crystal & symmetry & system & method & volume [Å³/atom] & experimental value \\
\hline
Au3Al & P-6m2 & - & DFT (LDA) & 16.4 & - \\
AlB4N4P & R3m & - & DFT-PBEsol & 7.9 & - \\
PdCu4Bi & No. 216 & - & DFT-r2SCAN & 14.5 & - \\
Lu2Ti2O7 (lutetium dititanate) & No. 12 & uniaxially strained by -1.5% along [001] & DFT-r2SCAN & 14.1 & - \\
NaBO2 & Cc & - & DFT-PBEsol & 13.2 & NaBO2 (R-3c): volume = 11.08 Å³/atom (diffraction) \\
ordered Mg0.25Cd0.75O & No. 215 & - & LAK & 15.7 & - \\
MoPAs & No. 36 & - & HISS & 15.3 & - \\
Bi2Te3-type In2Te3 & R-3m & +2.4% uniaxial strain along [0001] & DFT (LDA) & 29.7 & unstrained In2Te3 (F-43m): volume = 35.18 Å³/atom (diffraction) \\
KRbH2F4 & No. 97 & - & DFT-r2SCAN & 14.4 & - \\
Sr2AgGa3 & No. 187 & - & DFT-r2SCAN & 25.9 & - \\
C54 TiGe2 & Fddd & - & DFT-HSE06 & 15.7 & volume = 15.97 Å³/atom (diffraction) \\
Ag5Sn & No. 155 & - & DFT-PBEsol & 17.6 & - \\